Simulation summary

Calculations on a (110) film of ScHfZn2 (about 9 Å thick, with Y for the outermost Hf) with hybrid DFT (HSE06) yield a work function of 3.47 eV. With DFT-PBEsol, we obtain for LuPtP(11-20) surface in P-6m2, hexagonal (8.1 Å thick layer) a calculated band gap of 0.00 eV. With DFT-PBEsol, we obtain for Ga3PAs2 in Pm, monoclinic a hole mass (harmonic mean over directions) of 0.119 m_e, a shear modulus (Hill average) of 46.46 GPa, a Young's modulus (Hill average) of 115.4 GPa, a Poisson's ratio (Hill average) of 0.242, a Vickers hardness (empirical estimate) of 7.016 GPa and a longitudinal speed of sound in a polycrystal of 5.245 km/s. Experiment gives undoped CdSnO3 (Pnma) a band gap of 3.0 eV (powder). Calculations on Ga at the Sn position (GaSn) in orthorhombic cadmium metastannate (1 out of 8) with DFT-PBEsol yield a calculated widest gap near the Fermi level of 0.934 eV and a calculated gap between filled and empty levels of 0.000 eV. Calculations on TaCuAl6 in P4/mmm, tetragonal with DFT-PBEsol yield a density of states within about 0.4 eV of the Fermi level of 0.506 states/eV per atom. With N12-SX, we obtain for Cs2CdAsH in P21/m a calculated band gap of 2.07 eV. With DFT (r2SCAN), we obtain for VCu2(10-10) surface in P6/mmm, hexagonal (14.3 Å thick layer) a density of states within about 0.2 eV of the Fermi level of 0.765 states/eV per atom. With DFT (r2SCAN), we obtain for vanadium at the W position (7-fold site) in MoW2O8 in Amm2, orthorhombic (1 out of 6) a substitution energy of -0.72 eV. With r2SCAN+rVV10, we obtain for ZrIrPt2 in P4/mmm, tetragonal a density of states within about 0.4 eV of the Fermi level of 0.511 states/eV per atom. Calculations on a 2D slab of ZrPtSe2Te2 in Cm, monoclinic (1L) with HSE06+D3(BJ) (remark: doubtful) yield an ionization potential of 5.32 eV. With DFT (r2SCAN), we obtain for YRh2Sn(10-10) surface in P6_3/mmc, hexagonal (3.8 Å thick layer) a surface energy of 1.72 J/m². With DFT (r2SCAN), we obtain for the (001) surface of rock-salt TaC in Fm-3m (8.9 Å film) a mean distance to the nearest neighbour of 2.131 Å, a distance between the film's outermost nuclei of 6.804 Å and a shortest distance between two atoms of 2.036 Å. With hybrid DFT (HSE06), we obtain for B2 cobalt monoaluminide in Pm-3m, cubic a density of states within about 0.4 eV of the Fermi level of 0.234 states/eV per atom. Calculations on a neutral vacancy on the Ge sublattice (VGe) (8-fold site) in CaZn4Ge3 in P4/mmm, tetragonal (32 atoms/cell) with DFT (LDA) (remark: doubtful) yield a density of states within about 0.4 eV of the Fermi level of 0.259 states/eV per atom. With hybrid DFT (HSE06), we obtain for L12 CrPt3(111) surface in Pm-3m, cubic (4.5 Å thick layer) (remark: doubtful) a work function of 5.21 eV. Calculations on SrTeO4 in P2/c with hybrid DFT (HSE06) yield a calculated band gap of 3.90 eV.